First-principles data

Task: estimate the SCAN+rVV10 result for TiNb6Al (#38).
Answer: electronic density of states near the Fermi level (within about 0.2 eV) 1.053 states/eV per atom

Q: What does r2SCAN-L give for Ti3Ag3Pt2 (#166)?
A: The electronic density of states near the Fermi level (within about 0.2 eV) is 1.121 states/eV per atom.

Q: What does vdW-DF-cx give for Co2Pd3Ni3 (#47)?
A: The electronic density of states near the Fermi level (within about 0.2 eV) is 1.506 states/eV per atom, the degree of spin polarisation around E_F is -77.99 % and the maximum spin magnetic moment on a single atom is 1.832 μB.

Q: What does r²SCAN give for Mg2HfAu2Ga2 (#166)?
A: The electronic density of states near the Fermi level (within about 0.2 eV) is 0.354 states/eV per atom.

Q: What does rSCAN give for Ti3NiS6 (#148) (under biaxial strain of +1.6% in the (0001) plane)?
A: The electronic density of states near the Fermi level (within about 0.2 eV) is 0.352 states/eV per atom.

Task: estimate the rSCAN result for NbSiC2 (#160) (in the TiSiC2 lattice).
Answer: electronic density of states near the Fermi level (within about 0.2 eV) 0.396 states/eV per atom and average band velocity magnitude at E_F 3.711 10⁵ m/s

Q: What does optB88-vdW give for La2PdAs2 (#194)?
A: The electronic density of states near the Fermi level (within about 0.2 eV) is 0.214 states/eV per atom.

Q: What does WC give for Fe3Co2Pd (#164)?
A: The electronic density of states near the Fermi level (within about 0.2 eV) is 1.113 states/eV per atom, the degree of spin polarisation around E_F is -74.00 % and the maximum spin magnetic moment on a single atom is 2.826 μB.

In experiments on MnTe (NiAs type, P63/mmc), the ordered moment is 5 μB (for Mn).
Q: What does rev-vdW-DF2 give for MnTe (#129) (remark: not the ground state)?
A: The electronic density of states near the Fermi level (within about 0.2 eV) is 0.857 states/eV per atom, the degree of spin polarisation around E_F is 37.42 % and the maximum spin magnetic moment on a single atom is 1.739 μB.

Q: What does rev-vdW-DF2 give for Pd3SeS5 (#146) (under biaxial strain of -2% in the (0001) plane)?
A: The electronic density of states near the Fermi level (within about 0.2 eV) is 0.349 states/eV per atom, the strain energy per atom is 7.813 meV/atom and the half-trace of the in-plane stress tensor (compression negative) is -3.550 GPa.

Task: estimate the optB86b-vdW+U result for CaMnAlIn2 (#123) (remark: not the ground state; doubtful).
Answer: electronic density of states near the Fermi level (within about 0.2 eV) 0.392 states/eV per atom

Task: estimate the GGA-PBEsol result for ordered Sr0.5Ca0.5MgZnGe2 (#21) (uniaxial [001] strain of -1%) (remark: doubtful).
Answer: electronic density of states near the Fermi level (within about 0.2 eV) 0.363 states/eV per atom

Task: estimate the r²SCAN result for Pt3Au5 (#65) (remark: doubtful).
Answer: electronic density of states near the Fermi level (within about 0.2 eV) 0.447 states/eV per atom

Q: What does optPBE-vdW give for Nb3V5Pt (#44)?
A: The electronic density of states near the Fermi level (within about 0.2 eV) is 0.996 states/eV per atom.

Q: What does MN15-L give for Ba2PtO2F2 (I4/mmm)?
A: The electronic density of states near the Fermi level (within about 0.2 eV) is 0.247 states/eV per atom.

Q: What does HSE12+SOC give for Sn3Si (I-42d) (remark: doubtful: the k-mesh, or the interpolation on it, may be too coarse)?
A: The electronic density of states near the Fermi level (within about 0.2 eV) is 0.388 states/eV per atom.

Task: estimate the TPSS result for TaFe4Hg (#216).
Answer: electronic density of states near the Fermi level (within about 0.2 eV) 0.672 states/eV per atom, degree of spin polarisation around E_F 8.29 % and maximum spin magnetic moment on a single atom 1.958 μB

Q: What does PBEsol+SOC give for beta-NiMn?
A: The electronic density of states near the Fermi level (within about 0.2 eV) is 0.766 states/eV per atom, the maximum spin magnetic moment on a single atom is 3.417 μB and the largest absolute orbital contribution to an atom's magnetic moment is 0.047 μB.

Q: What does HSE give for LaFeGa5 (#123) (remark: not the ground state; doubtful)?
A: The electronic density of states near the Fermi level (within about 0.2 eV) is 0.332 states/eV per atom.

Measurements on CaMn2P2 (P-3m1) find an ordered moment of 4.2 μB (for Mn, give or take 0.5, at a low temperature, by neutron diffraction, on a single crystal).
Q: What does GGA-PBEsol give for CaMn2P2 (#139) (under biaxial strain of +0.5% in the (001) plane)?
A: The electronic density of states near the Fermi level (within about 0.2 eV) is 0.731 states/eV per atom, the degree of spin polarisation around E_F is -39.31 %, the maximum spin magnetic moment on a single atom is 1.026 μB, the E_MCA (positive: easy axis, negative: easy plane) is 0.046 meV/atom, the magnetocrystalline anisotropy energy density (positive for an easy axis) is 0.506 MJ/m³ and the orbital magnetic moment of the most magnetic element is 0.010 μB.

Q: What does r²SCAN give for D022 NbPd3 (#139)?
A: The electronic density of states near the Fermi level (within about 0.2 eV) is 0.455 states/eV per atom and the average band velocity magnitude at E_F is 4.727 10⁵ m/s.

Q: What does LDA give for UPb2 (Cmmm)?
A: The electronic density of states near the Fermi level (within about 0.2 eV) is 2.390 states/eV per atom, the degree of spin polarisation around E_F is 69.36 % and the maximum spin magnetic moment on a single atom is 2.317 μB.

Task: estimate the r²SCAN result for Zr2Co3NiSi4 (C222).
Answer: electronic density of states near the Fermi level (within about 0.2 eV) 0.429 states/eV per atom, degree of spin polarisation around E_F 3.02 % and maximum spin magnetic moment on a single atom 0.433 μB

Task: estimate the GGA-PBEsol result for AgTiPt6 (#123).
Answer: electronic density of states near the Fermi level (within about 0.2 eV) 0.820 states/eV per atom